{"formula": "Bi₃Mn₂Sb₃O₁₄", "sg": "R-3m", "xc": "PBE+U", "magnetization M [Bohr magnetons per atom]": 0.00}
{"formula": "La4NiOS6", "sg": "P63mc", "xc": "HSEsol", "magnetization M [Bohr magnetons per atom]": 0.17}
{"formula": "MnFeCo2", "sg": "P4mm", "case": "-1% uniaxial strain along [100]", "xc": "r2SCAN meta-GGA", "magnetization M [Bohr magnetons per atom]": 2.24}
{"formula": "thortveitite-type manganese pyrophosphate", "case": "-1% (100) biaxial strain", "xc": "HSE06 hybrid DFT", "magnetization M [Bohr magnetons per atom]": 0.91}
{"formula": "AgNi₂Mn₃P₃", "sg": "Amm2", "case": "-0.8% (001) biaxial strain", "xc": "DFT-LDA", "magnetization M [Bohr magnetons per atom]": 0.65}
{"formula": "HfWTi2O8", "sg": "Cmm2", "xc": "DFT (PBEsol)", "magnetization M [Bohr magnetons per atom]": 0.13}
{"formula": "Ba2CuWO6", "sg": "I4/mmm", "xc": "DFT (PBEsol)", "remark": "doubtful", "magnetization M [Bohr magnetons per atom]": 0.10}
{"formula": "MnCuO₂", "sg": "P-1", "case": "at a pressure of 5 GPa", "xc": "LDA+U", "magnetization M [Bohr magnetons per atom]": 0.00}
{"formula": "MnSnBa₂O₆", "sg": "P4/mmm", "xc": "DFT (PBE)", "remark": "not the ground state", "magnetization M [Bohr magnetons per atom]": 0.30}
{"formula": "VHfO₄", "sg": "Pmn2₁", "xc": "DFT-LDA", "magnetization M [Bohr magnetons per atom]": 0.17}
{"formula": "CrY₂B₂", "sg": "P4₂/mnm", "xc": "DFT (PBE)", "magnetization M [Bohr magnetons per atom]": 0.04}
{"formula": "Ni₉PdFe₂", "sg": "Cmmm", "xc": "DFT (PBEsol)", "magnetization M [Bohr magnetons per atom]": 0.95}
{"formula": "Mn₂Ba₂As₂O", "sg": "P6₃/mmc", "xc": "DFT (PBEsol)", "remark": "not the ground state", "magnetization M [Bohr magnetons per atom]": 1.37}
{"formula": "Pr₂CN₂O₂", "sg": "P-3m1", "case": "ε_[11-20] = +1.5%, uniaxial", "xc": "DFT (PBEsol)", "magnetization M [Bohr magnetons per atom]": 0.57}
{"formula": "FePtCo6", "sg": "P4/mmm", "xc": "LAK", "magnetization M [Bohr magnetons per atom]": 1.84}
{"formula": "CoMnIrSi", "sg": "F-43m", "xc": "DFT (PBEsol)", "magnetization M [Bohr magnetons per atom]": 1.25}
{"formula": "CrGe2S3", "sg": "Immm", "case": "-1.2% uniaxial strain along [001]", "xc": "DFT-LDA", "magnetization M [Bohr magnetons per atom]": 0.67}
{"formula": "MnInO₃", "sg": "P6₃/mmc", "case": "fixed InCoO₃ cell", "xc": "PW91", "magnetization M [Bohr magnetons per atom]": 0.77}
{"formula": "PtNi₆Mn", "sg": "P4/mmm", "xc": "DFT (PBEsol)", "remark": "doubtful", "magnetization M [Bohr magnetons per atom]": 0.82}
{"formula": "MnNi", "sg": "Amm2", "xc": "vdW-DF-C09", "magnetization M [Bohr magnetons per atom]": 0.00}
{"formula": "Ba2HfVO6", "sg": "P4/mmm", "xc": "rSCAN", "magnetization M [Bohr magnetons per atom]": 0.10}
{"formula": "Co₃Cr", "sg": "R-3m", "xc": "r2SCAN meta-GGA", "magnetization M [Bohr magnetons per atom]": 1.27}
{"formula": "Mn₃Cd₂MgTe₆", "sg": "P4/mmm", "case": "at a pressure of 1 GPa", "xc": "DFT (PBE)", "magnetization M [Bohr magnetons per atom]": 1.16}
{"formula": "NiPdCoFe", "sg": "Pmm2", "case": "fixed FePtPdNi cell", "xc": "DFT (PBEsol)", "magnetization M [Bohr magnetons per atom]": 1.41, "lab value": "unstrained Fe0.25Co0.25Ni0.25Pd0.25 (alloy, Fm-3m): saturation moment per atom 1.478 μB (magnetization isotherm at 50 K)"}